Mo_Zr (site 1 of 4) in orthorhombic ordered Zr0.625Ti0.375N in Cmm2 (1/10 substitution) was studied in r2SCAN, where its lattice parameter a equals 6.273 Å, its b equals 8.913 Å, its lattice parameter c equals 6.309 Å, its average distance from the impurity site to the 6 nearest atoms equals 2.228 Å and its atomic volume change ΔΩ/Ω_0 equals -1.253 %.

Within PBEsol+D3, a neutral Al vacancy (site 2 of 6) in GaAl3As4 in R3m (48-atom cell, from the pure elements) (remark: doubtful: it includes the strain energy of another functional's geometry) is found to have an energy of formation of 4.0 eV.

triclinic Sb4As2S3Se6 in P-1 was studied in r²SCAN+D3(BJ), where its mean bond length at the As site for 6-fold coordination equals 2.762 Å.

Within HSE06, neutral V_Sr in rhombohedral SrMg2Zn2In2 intermetallic in R-3m (supercell size: 49 atoms) is found to have a density of states within about 0.4 eV of the Fermi energy of 0.263 states/eV per atom.

A (110) slab of orthorhombic Fr2TeS2 in Cmc21 (19.2 Å slab) was studied in r²SCAN+rVV10, where its conduction band minimum below the vacuum level equals 1.9 eV.

Within HLE17, a (110) slab of orthorhombic Sc2Ag3Ga2 intermetallic in Cmmm (12.0 Å slab) (remark: doubtful: the differences between the cells may be largely numerical noise or rounding) is found to have an E_vac − E_F of 4.2 eV.

tetragonal TiAl3N4 (titanium aluminum nitride) in I4/mmm was studied in HSE03, where its theoretical E_g equals 0.0 eV.

Neutral Mo_Al in trigonal Ti3MoAl2 intermetallic in P-3m1 (supercell size: 54 atoms) was studied in HISS, where its density of states within about 0.4 eV of the Fermi energy equals 0.317 states/eV per atom.

Within r²SCAN+rVV10, rhombohedral TiGaF6 (titanium gallium fluoride) in R-3 (remark: doubtful: the run may have ended in a false, metastable or unconverged electronic or spin state) is found to have a density of states within about 0.4 eV of the Fermi energy of 0.353 states/eV per atom.

Within r²SCAN+D3(BJ), monoclinic ZrTe3 (zirconium telluride) in P21/m is found to have a lattice parameter a of 5.917 Å, a b of 3.955 Å, a lattice parameter c of 10.20 Å, a crystallographic density D_x of 6.654 g/cm3, a mean nearest-neighbour distance of 2.870 Å and a ∠(a, c) of the conventional cell of 97.70 degrees. Measurements on it find a = 5.892, b = 3.923, c = 10.097 Å (powder X-ray diffraction, on the paper's own axes) and a density of 6970 kg/m³.

Within r2SCAN, a (11-20) slab of hexagonal Co3Ni2Ag intermetallic in P-6m2 (6.4 Å slab) is found to have a density of states within about 0.2 eV of the Fermi energy of 0.845 states/eV per atom, a spin polarisation of the electronic states near the Fermi level of -61.18 % and a maximum local spin moment of 2.142 μ_B.

Zn_Sc in thortveitite (Sc2Si2O7) (1/6 substitution) was studied in LDA, where its theoretical largest energy gap near the Fermi level equals 4.283 eV and its theoretical E_gap (HOMO-LUMO) equals 0.000 eV.